{"compound": "TiWCoPt", "space_group": "Pmmm", "method": "DFT (PBEsol)", "atomic volume [Å^3/atom]": 13.8}
{"compound": "ZrZn₃", "space_group": "P6₃/mmc", "method": "DFT (PBEsol)", "atomic volume [Å^3/atom]": 15.7}
{"compound": "Mg₂HgHf₃Ti₃Ag₃", "space_group": "Cmm2", "method": "HISS+SOC", "atomic volume [Å^3/atom]": 19.2}
{"compound": "Co₅Pt₄Ni₄", "space_group": "I4/m", "method": "EAM (force field)", "atomic volume [Å^3/atom]": 11.9}
{"compound": "CsRb₃Na₂As₂", "space_group": "P3m1", "method": "DFT (r2SCAN)", "atomic volume [Å^3/atom]": 37.2}
{"compound": "Ag₂AuNTe₄", "space_group": "P4̄2₁m", "method": "r2SCAN+SOC", "atomic volume [Å^3/atom]": 26.9}
{"compound": "CdGaAsS", "space_group": "R3m", "method": "DFT (PBEsol)", "atomic volume [Å^3/atom]": 23.6}
{"compound": "Cd₂MgZnO₄", "space_group": "P1", "method": "MACE-MPA-0 (machine-learned potential)", "atomic volume [Å^3/atom]": 14.5}
{"compound": "AcLaTl₂Se₄", "space_group": "P2/m", "method": "DFT (PBEsol)", "atomic volume [Å^3/atom]": 31.9}
{"compound": "iron tetraboride", "space_group": "Pnnm", "method": "DFT (PBEsol)", "atomic volume [Å^3/atom]": 7.0, "experiment": "volume = 7.28 Å³/atom (diffraction)"}
{"compound": "scheelite scandium orthovanadate", "method": "PBEsol+U", "atomic volume [Å^3/atom]": 10.3, "experiment": "ScVO4 (I41/amd): volume = 11.72 Å³/atom (diffraction)"}
{"compound": "Be₂Cd₂STe₃", "space_group": "Pmm2", "method": "DFT (r2SCAN)", "atomic volume [Å^3/atom]": 26.1}